Computed values

monoclinic Ta5NbN6 (space group Cm), uniaxial [010] strain of -3% by DFT-PBE => volume 11 Å³/atom
trigonal ZrSi7C8 (space group P3m1) by DFT-PBE => volume 11 Å³/atom
monoclinic CoPt2NiSi4 (space group Pm) by DFT (LDA) => volume 13 Å³/atom
orthorhombic FeCo3 (space group Cmmm) by EAM (force field) => volume 11 Å³/atom
trigonal Ga2NP (space group P3m1) by DFT-PBEsol => volume 15 Å³/atom
tetragonal ordered BaHf0.5Zr0.5O3 (space group P4/mmm) by DFT-PBEsol => volume 15 Å³/atom
bcc Pb by PBEsol+D3(BJ) => volume 28 Å³/atom; vs experiment: Pb (Fm-3m): volume = 30.32 Å³/atom (diffraction)
orthorhombic ordered In0.25Ga0.25Al0.5Sb (space group Pmm2) by revPBE => volume 33 Å³/atom
M'-YTaO4 (space group P2/c), at 5 GPa by SevenNet-l3i5 (machine-learned potential) => volume 12 Å³/atom; vs experiment: YTaO4 (P2/c) at ambient pressure: volume = 12.21 Å³/atom (diffraction)
cubic perovskite SrSnO3 by revPBE => volume 14 Å³/atom; vs experiment: SrSnO3 (Pnma): volume = 13.13 Å³/atom (diffraction)
orthorhombic ordered Hf0.5Ti0.5Si2 (space group Amm2) by PET-OMat-S (machine-learned potential) => volume 15 Å³/atom
rhombohedral ordered Sn0.2Si0.8 (space group R3m), biaxially strained by -2.4% in the (0001) plane by GFN1-xTB (tight binding) => volume 23 Å³/atom
monoclinic ordered Zr0.5Ti0.5O2 (space group Cm), uniaxial [010] strain of +0.8% by DFT-PBEsol => volume 13 Å³/atom
hexagonal K5LiSe3 (space group P-62m) by PET-OMat-S (machine-learned potential) => volume 36 Å³/atom
tetragonal CdCuO2 (space group P4/mmm) by PET-OMat-S (machine-learned potential) => volume 12 Å³/atom
hexagonal K3Ag3Bi2 (space group P-6m2) by DFT-r2SCAN => volume 32 Å³/atom
hexagonal YGa2 (space group P6/mmm) by PET-MAD-S 1.6 (machine-learned potential) => volume 21 Å³/atom; vs experiment: volume = 21.10 Å³/atom (diffraction)
monoclinic TiSn3S6Se2 (space group Cm) by AM05 => volume 24 Å³/atom
rhombohedral ordered LiCl0.5Br0.5 (space group R-3m) by DFT (LDA) => volume 17 Å³/atom
Hf3ZrO8 (space group I-42m) by PET-OMat-S (machine-learned potential) => volume 11 Å³/atom
CoPd3GeSi3 (space group Pm) by DFT-PBEsol => volume 14 Å³/atom
cubic Mo6AgPt (space group Pm-3) by PET-OMAD-S (machine-learned potential) => volume 15 Å³/atom
rhombohedral TiCuNi2 (space group R3m) by DFT-PBEsol => volume 12 Å³/atom
tetragonal Ga2SbBi (space group P4mm) by PBE+D3(BJ) => volume 25 Å³/atom